First-principles data

Task: estimate the r2SCAN result for Th$_2$LiCCl$_2$ [P$\bar{3}$m1].
Answer: volume 20.4 Å³/atom

Q: What does r2SCAN give for TbRhP [P-6m2]?
A: The volume is 18.6 Å³/atom.

Q: What does r2SCAN+rVV10 give for Ga$_2$NiLi [Fm$\bar{3}$m]?
A: The volume is 12.3 Å³/atom.

Task: estimate the r2SCAN result for AlMgNaH$_6$ [R3].
Answer: volume 10.5 Å³/atom

Task: estimate the r2SCAN+rVV10 result for Hf$_2$N$_2$Po [Immm].
Answer: volume 19.6 Å³/atom

Q: What does LDA give for V4CuGe3 [I4/mcm]?
A: The volume is 12.9 Å³/atom.

Q: What does r2SCAN give for K2Cu9S6 [Amm2]?
A: The volume is 17.7 Å³/atom.

Task: estimate the r2SCAN result for AcIr2P [P6222].
Answer: volume 19.6 Å³/atom

Q: What does r2SCAN give for SrAl2S4 [P21]?
A: The volume is 24.8 Å³/atom.

Q: What does r2SCAN give for Pd$_2$MgLa$_2$ [P4/mbm]?
A: The volume is 25.1 Å³/atom.

Q: What does r2SCAN+rVV10 give for KNaPo2 [P63/mmc]?
A: The volume is 39.5 Å³/atom.

Task: estimate the r2SCAN result for GaCoZr [P$\bar{6}$2m].
Answer: volume 15.5 Å³/atom

Q: What does r2SCAN give for BiSF [I4/m]?
A: The volume is 26.1 Å³/atom.

Q: What does r2SCAN give for Cu$_4$Tm$_3$Si$_4$ [Immm]?
A: The volume is 16.1 Å³/atom.

Task: estimate the PBE result for AuScSi [P$\bar{6}$m2].
Answer: volume 17.9 Å³/atom
Experimentally, it has a volume of 17.42 Å³/atom (diffraction).

Q: What does r2SCAN give for ThDyAsS$_2$ [Pnma]?
A: The volume is 23.7 Å³/atom.